Calculated properties

rVV10 gives Cl (elemental chlorine) (Cmce, #64) (at 4 GPa) (remark: without LO-TO splitting) a top zone-centre optical mode of 432 cm^-1. When Cl (Cmce) at ambient pressure is measured, the highest zone-centre phonon is 539 cm⁻¹ (Raman spectroscopy). DFT-PBEsol predicts that AlB2N3 (Cmc21, #36) (at 12 GPa) (remark: without LO-TO splitting) has a top zone-centre optical mode of 1144 cm^-1.